DFT results

| crystal | space group | case | functional | remark | result | observed |
|---|---|---|---|---|---|---|
| tetragonal YbLu3Co8 | P-4m2, No. 115 | - | HSE | - | electronic DOS in a window of about ±0.4 eV centered on the Fermi energy 0.382 states/eV per atom; DOS spin polarization near EF -11.56 %; largest local magnetic moment (spin contribution) 1.832 Bohr magnetons | - |
| cubic AgTeF6 | Fm-3m, No. 225 | - | PET-MAD-S 1.6 (machine-learned potential) | without LO-TO splitting | highest phonon wavenumber at q = 0 (without LO–TO splitting) 453 1/cm | - |
| hexagonal KGeSb | P6_3mc, No. 186 | - | PBEsol on HSE06 bands + spin-orbit coupling | - | one-third of the trace of the electron mobility tensor at 300 K 2228 cm²/(V s); electron mobility (⊥ c, 300 K) 2732 cm²/(V s); μe along c at 300 K 1220 cm²/(V s); direction-averaged hole drift mobility at 300 K 217.0 cm²/(V s); μh,ab (300 K) 103.4 cm²/(V s); mobility of holes in the c direction at 300 K 444.1 cm²/(V s) | - |
| rhombohedral Al2B3N5 | R3m, No. 160 | (0001)-plane biaxial strain: -0.75% | r²SCAN | - | softest optical mode frequency at q = 0 (negative if unstable) 148.3 1/cm; lattice thermal conductivity (κxx + κyy + κzz)/3 at 300 K 89.95 W/m·K; in-plane (⊥ c) lattice thermal conductivity at 300 K 111.1 W/m·K; average lattice thermal conductivity of the isotopically pure crystal at 300 K 93.97 W/m·K | - |
| cubic ScIrCoGa | F-43m, No. 216 | - | vdW-DF3-opt1 | without LO-TO splitting | highest phonon wavenumber at q = 0 (without LO–TO splitting) 286 1/cm | - |
| tetragonal CdGa2Se4 | P-42m, No. 111 | constrained to the MgGa2Se4 lattice | r²SCAN | without LO-TO splitting | highest phonon wavenumber at q = 0 (without LO–TO splitting) 272 1/cm | unstrained CdGa2Se4 (I-4): highest zone-centre phonon 257 cm⁻¹ (single crystal, room-temperature Raman) |
| monoclinic Sn3Si3Ge2 | Cm, No. 8 | - | SOGGA11 | - | volume per atom 25.9 Å³ per atom | - |
| rhombohedral ZnGa4As4S | R3m, No. 160 | - | GGA-PBEsol | - | E_f -0.40 eV per atom | - |
| tetragonal CsNaPdH2 | I4mm, No. 107 | (001)-plane biaxial strain: -0.75% | HSE12s | - | calculated bandgap energy 0.76 eV | - |
| hexagonal Ba3B2Sn3O12 | P-62m, No. 189 | constrained to the Ba3B2Ti3O12 lattice | GGA-PBEsol | - | static dielectric constant κ 13.8 | - |
| tetragonal Y6Pd2LiHg3 | I4mm, No. 107 | - | r²SCAN | - | volume per atom 23.9 Å³ per atom | - |
| trigonal LaAgCdSb2 | P3m1, No. 156 | at 4 GPa | HSE | without LO-TO splitting | highest phonon wavenumber at q = 0 (without LO–TO splitting) 157 1/cm | - |